Computed values

Calculations on K2SrCdSb2 (space group P-4m2) with HSE06 yield a volume per atom of 37.2 A^3/atom. Experiment gives RuSe2 (Pa-3) a volume of 17.41 Å³/atom (diffraction). Calculations on ruthenium diselenide (RuSe2) (space group P63/mmc, no. 194) with rev-vdW-DF2 yield a volume per atom of 20.2 A^3/atom. With HSE06, we obtain for RbKC2 (space group P-1) a volume per atom of 27.9 A^3/atom. Calculations on RuCo3Ni2 (space group Amm2, no. 38) with r²SCAN (remark: doubtful) yield a volume per atom of 11.3 A^3/atom. Calculations on LaZnAl2Sn (space group I4mm, no. 107) with r²SCAN yield a volume per atom of 22.0 A^3/atom. Calculations on C3H9ClSn (space group P21/m, no. 11) with r²SCAN+D3(BJ) yield a volume per atom of 11.6 A^3/atom. With r²SCAN, we obtain for Ba2IrC6 (space group Fm-3m, no. 225) a volume per atom of 13.7 A^3/atom. With LDA, we obtain for AgZn5 (space group Cmmm) a volume per atom of 13.4 A^3/atom. Calculations on In3GaAs2Sb2 (space group Pmm2) (-1% uniaxial strain along [010]) with r²SCAN yield a volume per atom of 30.1 A^3/atom. Calculations on CsRbNa2Cd2O4 (space group C2) (+1.2% biaxial strain in the (001) plane) with r²SCAN yield a volume per atom of 18.8 A^3/atom. With GAM, we obtain for bismuth nickelate (BiNiO3) (space group R3c, no. 161) a volume per atom of 12.3 A^3/atom. Calculations on Sn2MnTe4 (space group C2/m) (spins parallel) with PBEsol yield a volume per atom of 28.9 A^3/atom. With PBEsol, we obtain for Sc2FeZn4Ge2 (space group I4/mmm, no. 139) (spins ferromagnetic) a volume per atom of 16.4 A^3/atom. Calculations on TiIr2Ga (space group I4/mmm, no. 139) with HSE06 yield a volume per atom of 14.2 A^3/atom. In the lab, unstrained TiIr (P4/mmm) shows a volume of 14.74 Å³/atom (diffraction). Calculations on L10 TiIr (-1.6% uniaxial strain along [001]) with TPSS yield a volume per atom of 14.8 A^3/atom. With SevenNet-l3i5 (machine-learned potential), we obtain for NbNi8 (space group I4/mmm, no. 139) a volume per atom of 11.5 A^3/atom. Calculations on Zr2VS4Te2 (space group Cm, no. 8) with r²SCAN+D3(BJ) yield a volume per atom of 25.0 A^3/atom. Calculations on In5SbAs4 (space group I4/mmm, no. 139) (at 1 GPa) with PBEsol yield a volume per atom of 23.3 A^3/atom. As measured, unstrained UHg2 (P6/mmm) has a volume of 23.00 Å³/atom (diffraction). With MACE-MPA-0 (machine-learned potential), we obtain for UHg2 (space group P6/mmm) (+3.6% biaxial strain in the (0001) plane) a volume per atom of 24.3 A^3/atom. Calculations on Sr2PtAl (space group R3m, no. 160) with MS-PBEl yield a volume per atom of 34.6 A^3/atom. Calculations on Sn2Ge2SSe3 (space group Cmmm, no. 65) with PET-OMat-S (machine-learned potential) yield a volume per atom of 24.7 A^3/atom. As measured, unstrained Pt2Si (I4/mmm) has a volume of 15.49 Å³/atom (diffraction). With PET-OMat-S (machine-learned potential), we obtain for Pt2Si (space group I4/mmm) (-2% uniaxial strain along [110]) a volume per atom of 15.6 A^3/atom. With EAM (force field), we obtain for Pt4Cu5Al3 (space group P3m1, no. 156) a volume per atom of 13.1 A^3/atom. Calculations on YHfPt2 (space group P4/mmm, no. 123) with r²SCAN yield a volume per atom of 19.8 A^3/atom. Calculations on Ca2RuCu3O6 (space group C2/m) with r²SCAN yield a volume per atom of 13.9 A^3/atom. With MACE-MPA-0 (machine-learned potential), we obtain for Y3Co2Sn3 (space group C2/m) (-0.75% biaxial strain in the (001) plane) a volume per atom of 22.2 A^3/atom. With SCAN, we obtain for AlBPSb (space group Pm, no. 6) (-3% biaxial strain in the (001) plane) a volume per atom of 18.5 A^3/atom. Calculations on HfSi4C4Sn (space group Cm) (+3% biaxial strain in the (001) plane) with PET-MAD-S 1.6 (machine-learned potential) yield a volume per atom of 14.1 A^3/atom. In experiments on Se (P21/c) at ambient pressure, the volume is 29.81 Å³/atom (299 K, diffraction). Calculations on selenium (Se) (space group Cmme, no. 67) (at 6 GPa) with r²SCAN+D3(BJ) yield a volume per atom of 21.6 A^3/atom. Calculations on RhCo2Ni8 (space group C2/m, no. 12) (-2.4% biaxial strain in the (010) plane) with PET-OMat-S (machine-learned potential) yield a volume per atom of 10.9 A^3/atom. With PET-OMat-S (machine-learned potential), we obtain for Ba2Pd6GaAs (space group R-3m, no. 166) a volume per atom of 22.6 A^3/atom. Calculations on Cs2InH4F (space group P4/mmm) with r²SCAN yield a volume per atom of 22.9 A^3/atom.